Simulation summary

Q: What does PBE give for TiCuAl₄ in #38 ((001)-plane biaxial strain: +1%)?
A: The d_max from Ti to its first coordination shell is 2.870 angstrom and the perpendicular strain ε⊥ along the (001) normal is -0.842 %.

Q: What does LDA give for Ag₃Sn in #187?
A: The volume per atom is 17.9 A^3/atom.
When Ag3Sn (Pmmn) is measured, the volume is 18.49 Å³/atom (diffraction).

Q: What does PBEsol give for GaB₂N₂P in #156?
A: The volume per atom is 9.7 A^3/atom.

Task: estimate the PBEsol result for LaY in #160 (-1.5% (0001) biaxial strain, out-of-plane dimension fixed).
Answer: mean density of states in a window of roughly ±0.2 eV centred on EF 1.416 states/eV per atom, ΔE vs. the undeformed cell 4.365 meV per atom and ⟨σ∥⟩ (tension positive) -1.445 GPa

Task: estimate the HSE03 result for brannerite-type thorium titanate (+3% axial strain in the [001] direction).
Answer: calculated bandgap energy 4.40 eV

Task: estimate the PET-OMat-S (machine-learned potential) result for chalcopyrite LiInSe2 in I-42d.
Answer: volume per atom 27.1 A^3/atom

Q: What does PBEsol give for Cr3Ru3P2 in Pm (+2% biaxial strain in the (010) plane)?
A: The volume per atom is 12.6 A^3/atom.

Q: What does SevenNet-0 (machine-learned potential) give for PbZn2S2Se in P3m1?
A: The enthalpy of formation is -0.63 eV/atom.

Q: What does PBE give for manganese aluminium boride MAB phase in #65 (+0.5% axial strain in the [100] direction)?
A: The net magnetization is 0.15 Bohr magnetons per atom.

Q: What does PBE give for Pd₆Ge₂Si in #189?
A: The volume per atom is 15.1 A^3/atom.

Task: estimate the GFN1-xTB (tight binding) result for MoSSe in #186 ((0001)-plane biaxial strain: +2.25%) (remark: doubtful: it relaxed to a cell whose proportions differ from the given one's by over 8%).
Answer: calculated bandgap energy 0.81 eV
Experimentally, MoSSe (Janus 1H monolayer, P3m1) has an optical gap of 1.75 eV (monolayer, 77 K, photoluminescence).

Q: What does MACE-MPA-0 (machine-learned potential) give for CeO (cerium monoxide) in #160 (remark: not the ground state)?
A: The volume per atom is 20.0 A^3/atom.

Q: What does r²SCAN+D3(BJ) give for InGa3AlAs5 in C2 (C2 order with 50% unlike pairs) (remark: doubtful: it includes the strain energy of another functional's geometry)?
A: The enthalpy of formation is -0.45 eV/atom.

Task: estimate the PBEsol result for Ca₃Cu₈ in #229.
Answer: enthalpy of formation -0.09 eV/atom

Q: What does GFN1-xTB (tight binding) give for SiGe in Pmma?
A: The K0 is 77 GPa.

Task: estimate the PBE result for Ni₄MnCu₃ in #139 ((001)-plane biaxial strain: +1%).
Answer: net magnetization 0.60 Bohr magnetons per atom

Q: What does HSE06@PBE give for SrLa₂ZrO₆ in #14 (in the BaLa₂ZrO₆ lattice)?
A: The calculated bandgap energy is 4.35 eV.

Q: What does PBEsol give for ordered Cd₀.₈Hg₀.₂S in #156 (+1.6% axial strain in the [0001] direction)?
A: The cell parameter a is 4.117 angstrom, the c-axis length is 34.20 angstrom, the theoretical density is 5.363 g/cc, the nearest-neighbor distance averaged over all atoms is 2.533 angstrom, the shortest Hg–X distance (X in the first shell) is 2.546 angstrom and the d_max from Hg to its first coordination shell is 2.552 angstrom.
Experimentally, unstrained Cd0.8Hg0.2S (phase not stated) has a density of 5.492 g/cm³ (orthorhombic, X-ray density from lattice parameters).

Q: What does SCC-DFTB+LJ (tight binding) give for a 2D sheet of C (carbon) (uniaxial strain of +2.25% in the sheet plane, transverse to the shortest primitive vector, no Poisson relaxation)?
A: The ΔE vs. the undeformed cell is 17.25 meV per atom and the in-plane uniaxial stress (+ tensile, − compressive) is 9.069 N/m.

Task: estimate the WC result for L12 TaRh₃ in #221.
Answer: mean density of states in a window of roughly ±0.2 eV centred on EF 0.556 states/eV per atom and ⟨vF⟩ 5.118 10⁵ m/s

Q: What does PBEsol give for Sc₃Al₂InN₆ in #12 ((001)-plane biaxial strain: +3%)?
A: The d_max from N to its first coordination shell is 2.418 angstrom and the perpendicular strain ε⊥ along the (001) normal is -1.626 %.

Task: estimate the HSE06 result for CsPbBr₂I in #74 (C2/m configuration) (remark: doubtful: it includes the strain energy of another functional's geometry).
Answer: relative energy E_rel (reference: P4/mmm ordering) 1.680 meV per atom

Task: estimate the WC result for omega-phase titanium.
Answer: mean density of states in a window of roughly ±0.2 eV centred on EF 0.965 states/eV per atom, ⟨vF⟩ 2.320 10⁵ m/s and energy relative to bcc -112.2 meV per atom

Q: What does PET-OMat-S+D3(BJ) (machine-learned potential) give for HfZrSe4 in C2/m (remark: without LO-TO splitting)?
A: The maximum zone-center phonon frequency (no LO-TO splitting) is 245 1/cm.